First-principles data

1. WZr4C5 (R-3m), fixed WTi4C5 cell: r2SCAN DOS within ~0.2 eV of EF 0.219 states/eV per atom
2. Pt3PdGe2Si2 (Pm), under uniaxial strain of +1.6% in the [100] direction, other dimensions fixed: r2SCAN+rVV10 calculated Eg 0.00 eV
3. PbFCl-type lanthanum oxide iodide (P4/nmm): PBE crystal density 5.303 g/cm^3, average nearest-neighbor distance ⟨dNN⟩ 2.770 Å, unit-cell edge length a 4.163 Å, unit-cell parameter c 10.18 Å, mean distance d_avg of the 18 nearest atoms from the I site 4.184 Å [observed: a = 4.144, c = 9.126 Å]
4. AlB2N2P (Cm): LDA (remark: without LO-TO splitting) highest optical phonon frequency at Γ 1253 cm-1
5. In2Ga2Al3P7 (I-4m2): r2SCAN formation enthalpy -0.56 eV atom⁻¹
6. Ba4PbSn5O15 (P4/mmm), biaxially strained by -1% in the (001) plane: PBE CBM effective mass 0.17 m0
7. Tl2NiAlF7 (Imma): PBE+U formation enthalpy -2.79 eV atom⁻¹
8. PbZrO2Se (P4/mmm), external pressure of 7.5 GPa: PBEsol volumetric strain -6.067 %
9. Bi2Se2Te, two-dimensional structure, under an in-plane biaxial strain of +1.6%: LDA ionisation energy 6.16 eV
10. Tl (P63/mmc), at 1.5 GPa: r2SCAN DOS within ~0.2 eV of EF 0.412 states/eV per atom, mean carrier speed at the Fermi energy 11.54 10⁵ m/s
11. Zn2CdTe3 (Cmc21): Stillinger-Weber (force field) shear modulus (VRH average) 20.19 GPa, E_VRH 53.20 GPa, νH 0.318, longitudinal wave velocity of the polycrystalline aggregate 3.626 km/s, polycrystalline shear wave velocity 1.874 km/s, Debye temperature from elastic constants 200.7 K
12. Fe4Co (R-3m), biaxially strained by -1.2% in the (0001) plane: LDA (remark: doubtful) DOS within ~0.2 eV of EF 1.571 states/eV per atom
13. Sb2S3, sheet: PBEsol (remark: without LO-TO splitting) highest optical phonon frequency at Γ 289 cm-1
14. ordered Ga0.5Al0.5Sb (P-4m2): RPBE calculated smallest direct gap 0.326 eV
15. Li2TaNbO6 (C2), biaxially strained by +1.5% in the (001) plane: PBE directionally averaged hole effective mass (harmonic mean) 1.849 m0, E_strain 3.238 meV per atom, average in-plane stress (tensile positive) 3.225 GPa
16. PbGeSi4N8 (F-43m): PBEsol static relative permittivity 14.5
17. TlIn3SbBi3 (Amm2): PBE mean atomic volume 30.9 Å^3/atom
18. cubic strontium tin oxide: PBEsol (remark: doubtful) directionally averaged hole effective mass (harmonic mean) 0.985 m0
19. alpha-gallium sesquioxide, -2.4% uniaxial deformation along [11-20]: HSE06@PBE calculated smallest direct gap 4.637 eV [observed: unstrained Ga2O3 (corundum, R-3c): smallest direct gap = 5.32 eV]
20. Rb2LiLuCl6 (R-3m): r2SCAN formation enthalpy -2.39 eV atom⁻¹
21. Rb2Mg8YLuSb8 (C2/m): revPBE directionally averaged hole effective mass (harmonic mean) 0.193 m0
22. La3AlC (Pm-3m), -3% biaxial strain in the (001) plane: PET-MAD-S 1.6 (machine-learned potential) mean atomic volume 26.5 Å^3/atom
23. barium metatitanate (I4/m): SCAN directionally averaged hole effective mass (harmonic mean) 2.237 m0
24. InAlO3 (R3): SevenNet-l3i5 (machine-learned potential) elastic stiffness constant C44 52.83 GPa, νH 0.278, longitudinal wave velocity of the polycrystalline aggregate 6.638 km/s, polycrystalline shear wave velocity 3.683 km/s, Debye temperature from elastic constants 539.8 K